Simulation summary

| formula | symmetry | case | lab value | functional | remark | result |
|---|---|---|---|---|---|---|
| fluorite HfH<sub>2</sub> | Fm-3m | - | - | PW91 | - | average v<sub>F</sub> 2.801 10⁵ m/s |
| Pt3Se4Te2 | P3m1 | +2% biaxial strain in the (0001) plane | - | rev-vdW-DF2 | - | mean atomic volume 22.2 Å³ per atom |
| HfZrSn<sub>2</sub>O<sub>8</sub> | P2 | - | - | LDA | - | electron effective mass m* 0.40 m_0 |
| MgRh | Pm-3m | at the lattice parameters of MgAg | - | PBE+SOC | doubtful | mean density of states in a window of roughly ±0.2 eV centred on E<sub>F</sub> 0.847 states/eV per atom |
| Sn<sub>2</sub>PbSi | R3m | - | - | PBE | without LO-TO splitting | highest phonon wavenumber at q = 0 (without LO–TO splitting) 279 cm⁻¹ |
| ScNiSb | F-43m | on the lattice of ScPtSb | - | LDA | - | maximum atom-resolved spin moment 0.000 μB |
| Y<sub>2</sub>InGaO<sub>6</sub> | R3 | - | - | HSE06 | - | theoretical minimum vertical band gap 4.666 eV |
| rock-salt AlAs | Fm-3m | - | AlAs (F-43m): volume 22.67 Å³/atom (diffraction) | GFN1-xTB (tight binding) | - | mean atomic volume 16.5 Å³ per atom |